Computed values

formula	symmetry	case	theory	remark	result	experiment
Tl3AsSe2S	Cm, #8	+0.8% [001] uniaxial strain	PET-OMAD-S (machine-learned potential)	-	cell volume per atom 27.1 A^3/atom	-
PtCoNi6	R-3m, #166	-	SevenNet-l3i5 (machine-learned potential)	-	enthalpy of formation 0.05 eV per atom	-
Hf3Zr3SiC2N3	Cm	+1.6% biaxial strain in the (001) plane, other dimensions held	DFT-PBEsol	-	computed band-gap energy 0.00 eV	-
AuTe2I	Pmma, #51	+2.4% equibiaxial strain in (001)	PET-OMat-S (machine-learned potential)	-	E_strain 6.757 meV per atom; average in-plane stress (tensile positive) 1.416 GPa	-
gallium(II) sulfide	-	two-dimensional (2D) nanosheet, isotropic in-plane strain of +3.6%	PET-OMat-S (machine-learned potential)	-	min. optical phonon freq. at Γ (imag. as negative) 71.50 cm-1	-
Na2TaNbSe6	R3, #146	-	DFT-PBE	-	enthalpy of formation -0.72 eV per atom	-
scheelite-type yttrium orthovanadate	-	-	RPBE	doubtful: it includes the strain energy of another functional's geometry	enthalpy of formation -2.77 eV per atom	-
Y3ScCu4	Im-3m, #229	+0.5% equibiaxial strain in (111)	SevenNet-0 (machine-learned potential)	-	cell volume per atom 20.2 A^3/atom	-
GaAl	R-3m	+3% biaxial strain in the (10-10) plane	DFT (LDA)	doubtful	Fermi velocity averaged over the Fermi surface 14.41 10⁵ m/s; E_strain 5.168 meV per atom	-
Cd2Zn2Se3Te	Cm, #8	-1.5% equibiaxial strain in (001)	DFT-PBEsol	-	computed band-gap energy 0.29 eV	-
dhcp Al	P63/mmc	at 6 GPa	PET-OMAD-S (machine-learned potential)	-	min. optical phonon freq. at Γ (imag. as negative) 111.0 cm-1	-
Ru6PtNi	P-6m2	-	MACE-MPA-0 (machine-learned potential)	-	min. optical phonon freq. at Γ (imag. as negative) 101.4 cm-1	-
NaAgSe	P4/nmm, #129	+1.5% (001) biaxial strain, out-of-plane dimension fixed	DFT-HSE06	-	computed band-gap energy 1.03 eV	-
GeSiO4	Cmmm, #65	+0.5% [100] uniaxial strain	DFT-HSE06	-	computed E_g (direct) 4.341 eV	-
Sn3PbS2Se2	-	two-dimensional (2D) nanosheet, isotropic in-plane strain of -1.5%	PBE0@PBE	-	computed E_g (direct) 2.277 eV	-
HfZr3C4	C2/m, #12	+1.5% equibiaxial strain in (010)	DFT-PBE	-	longest Zr–X distance (X = first-shell neighbor) 2.395 Å; out-of-plane strain ε_⊥ for the (010) orientation -0.758 %	-
cubic zirconium monocarbide	-	-	DFT-PBE	-	cell volume per atom 13.1 A^3/atom	volume = 12.98 Å³/atom (298 K, diffraction)
scandium aluminate	R-3c, #167	under 5 GPa	PET-OMat-S (machine-learned potential)	-	cell volume per atom 9.5 A^3/atom	ScAlO3 (Pnma) at ambient pressure: volume = 9.30 Å³/atom (diffraction)
Hg3AsSe4I	P63mc	at 4.5 GPa	RPBE	doubtful: the k-points may have missed a band edge, or a crossing of bands	electron effective mass m* 0.16 m_e	-
CdZrO3	R3c	+0.5% biaxial strain in the (10-10) plane	AM05	-	hole effective mass (harmonic mean over directions) 2.184 m_e; E_strain 0.508 meV per atom; average in-plane stress (tensile positive) 1.221 GPa	-
CdHg2Zn3Se6	Cm, #8	-	SevenNet-l3i5+D3(BJ) (machine-learned potential)	-	cell volume per atom 25.9 A^3/atom	-
Ru2Al3	I4/mmm, #139	-	DFT-r2SCAN	-	enthalpy of formation -0.78 eV per atom	-
KLaC2O6	Cm, #8	-	PET-MAD-S 1.6 (machine-learned potential)	-	cell volume per atom 13.4 A^3/atom	-
MnFeSb	P4/nmm, #129	-	revTPSS	-	electronic DOS in a window of about ±0.4 eV centered on the Fermi energy 0.756 states/eV per atom; highest spin moment of any atom 3.405 μB	-
hcp hafnium	-	-	AM05	-	min. optical phonon freq. at Γ (imag. as negative) 79.51 cm-1	-
NbWO4	Cmmm, #65	+1.5% [100] uniaxial strain	DFT-PBEsol	-	cell volume per atom 11.4 A^3/atom	-
cubic K2SnBr6	Fm-3m	-	DFT-PBEsol	doubtful	hole effective mass (harmonic mean over directions) 1.028 m_e	-
MoSSe	P-6m2, #187	[11-20]–[1-100] shear strain: +2.25%	PBE+rVV10L	-	hole effective mass (harmonic mean over directions) 0.903 m_e; E_strain 2.277 meV per atom; shearing stress 1.670 GPa	-
GaAlAsSb	R3m, #160	+2% [0001] uniaxial strain	DFT (LDA)	-	computed E_g (direct) 0.312 eV	-
TiSiC2	P63mc, #186	-	PW91	-	computed E_g (direct) 1.012 eV	-
MnNbCl6	P-31m, #162	-	rev-vdW-DF2	-	enthalpy of formation -1.31 eV per atom	-
matlockite-type bismuth chloride oxide	-	+1.5% [110] uniaxial strain	MACE-MPA-0+D3(BJ) (machine-learned potential)	-	E_strain 1.692 meV per atom; uniaxial tensile stress (negative in compression) 1.960 GPa	-